Calculated properties

Compound; Space group; Theory; Remark; Average volume per atom [Å³ per atom]; measured
Ta₈W; I4/mmm, tetragonal; PET-OMAD-S (machine-learned potential); -; 17; -
Sr₈SiGe₃O₁₆; P1, triclinic; hybrid DFT (HSE06); -; 15; -
Na₂HgF₄; C2/m, monoclinic; DFT (PBEsol); -; 15; -
Al₂SeSTe; Cc, monoclinic; DFT (r2SCAN); -; 27; -
2H-NbTe₂; -; DFT (LDA); -; 24; NbTe2 (C2/m): volume 26.20 Å³/atom (diffraction)
ZnAl₅; P2/m, monoclinic; r²SCAN+D3(BJ)-ATM; -; 16; -
Y₅Ir₂O₁₂; C2/m, monoclinic; SevenNet-0 (machine-learned potential); -; 13; -
TiPtS₂Te₂; P1, triclinic; rev-vdW-DF2; doubtful: it relaxed to a cell whose proportions differ from the given one's by over 8%; 22; -
Cu₂Ge₃O₈; C2/m, monoclinic; DFT (PBEsol); not the ground state; 10; -
AlB2-type ThSi₂; -; DFT (r2SCAN); -; 20; volume 20.38 Å³/atom (diffraction)
HfZr2Tl6Ga3; Fmmm; hybrid DFT (HSE06); -; 22; -
V11Co; Immm; r²SCAN+rVV10; -; 13; -
LaY₂AlO₆; R3, rhombohedral; DFT (PBEsol); -; 13; -
CoNiCu4; Cm; MACE-MPA-0 (machine-learned potential); -; 12; -
CaCu₄P₂; P2/m, monoclinic; DFT (PBEsol); -; 14; -
TiNbAl; P6₃/mmc, hexagonal; DFT (r2SCAN); -; 17; -
Zr₆N₆TeS₂; P-31m, trigonal; hybrid DFT (HSE06); -; 15; -
Co₄GaSe₈; F-43m, cubic; PET-OMat-S (machine-learned potential); -; 20; -
CaMgPH; P4/nmm; PET-OMat-S (machine-learned potential); -; 18; -
RhCoAl₂; P4/mmm, tetragonal; MACE-MPA-0 (machine-learned potential); -; 13; -
Ni2P2O7; C2/m; DFT (PBEsol); not the ground state; 10; Ni2P2O7 (P21/c): volume 10.42 Å³/atom (diffraction)
WMnFeAl; F-43m, cubic; DFT (PBEsol); -; 12; -
Ti₂TaGe₂; P4/mbm, tetragonal; DFT (r2SCAN); -; 16; -
Pd₂Pt₃Te; C2/m, monoclinic; PET-OMat-S (machine-learned potential); -; 17; -
TaNbS4; Pm; rev-vdW-DF2; -; 19; -
In3Ga2P2Sb3; R3m; DFT (r2SCAN); -; 29; -
Co₂PtPdSi₂; P-4m2, tetragonal; DFT (r2SCAN); -; 14; -
Sc₄Au₃Sn; C2/m, monoclinic; DFT (r2SCAN); -; 20; -
In₉GaSnPb; Pmm2, orthorhombic; DFT (PBEsol); -; 26; -
GdCuO₂; R-3m, rhombohedral; DFT (r2SCAN); -; 16; -
Ba₂N; R-3m, rhombohedral; DFT (PBEsol); -; 34; volume 35.03 Å³/atom (293 K, diffraction)
LaCuAu₂; Cmcm, orthorhombic; DFT (r2SCAN); -; 22; -